When the zirconium tantalum carbide Zr4Ta2C5 [#12] is calculated with r2SCAN, the volume is 13.5 Å³/atom.
We ran HSE06 on the francium silver antimonide Fr3Ag3Sb2 [#166] and found that its volume is 40.3 Å³/atom.
We ran PET-OMat-S (machine-learned potential) on intermetallic MgScTa [#42] and found that its volume is 21.0 Å³/atom.
We ran r²SCAN+SOC on intermetallic BaAgZn2 [#160] and found that its volume is 25.6 Å³/atom.
When CaScB4 [P6/mmm] is calculated with PET-OMAD-S (machine-learned potential), the volume is 10.9 Å³/atom.
When Mg4ZrAg5 [P4/mmm] is calculated with r2SCAN, the volume is 18.4 Å³/atom.
We ran HSE06 on the scandium rhodium germanide ScRhGe [#189] and found that its volume is 16.3 Å³/atom.
When Ga2AlAsP2 [#5] is calculated with PBEsol, the volume is 16.7 Å³/atom.
We ran r2SCAN on Cr4Ru [I4/m] and found that its volume is 11.8 Å³/atom.
We ran EAM (force field) on intermetallic Fe2Pd7 [#69] and found that its volume is 14.1 Å³/atom.
When K2TeBr4I2 [#12] is calculated with PET-OMAD-S+D3(BJ) (machine-learned potential), the volume is 33.1 Å³/atom.
When CsHSe [#160] is calculated with LDA (remark: doubtful: it relaxed to a cell whose proportions differ from the given one's by over 8%), the volume is 29.2 Å³/atom.
When Cs2TaCl4I2 [#139] is calculated with r²SCAN-L, the volume is 34.8 Å³/atom.
We ran PBEsol on In5GaNP4As [R3] and found that its volume is 22.9 Å³/atom.
When Co2VSiGe [#63] is calculated with r2SCAN, the volume is 13.2 Å³/atom.
When Ga7N3Sb2As2 [#1] is calculated with PBEsol, the volume is 18.1 Å³/atom.
We ran SevenNet-l3i5 (machine-learned potential) on intermetallic Sc3CoAg2 [#65] and found that its volume is 18.7 Å³/atom.
When calcium peroxide [#205] is calculated with HSE06, the volume is 13.3 Å³/atom.
We ran LDA on intermetallic ZrPtZn [#189] and found that its volume is 16.5 Å³/atom.
We ran PET-MAD-S 1.6 (machine-learned potential) on the lithium niobium fluoride Li2NbF6 [#162] and found that its volume is 10.6 Å³/atom. When it is measured, the volume is 10.95 Å³/atom (diffraction).
When Zr2Pd2Cu2GaIn [P-4m2] is calculated with r2SCAN, the volume is 16.4 Å³/atom.
We ran r2SCAN on the rubidium thulium oxide RbTmO2 [#166] and found that its volume is 16.6 Å³/atom. Measurements on it find a volume of 16.57 Å³/atom (diffraction).
We ran r²SCAN+D3(BJ) on the hafnium zirconium platinum selenide HfZr2Pt2Se10 [#12] and found that its volume is 24.2 Å³/atom.
We ran PBEsol on Y2Pt2GaSn2 [P1] and found that its volume is 20.7 Å³/atom.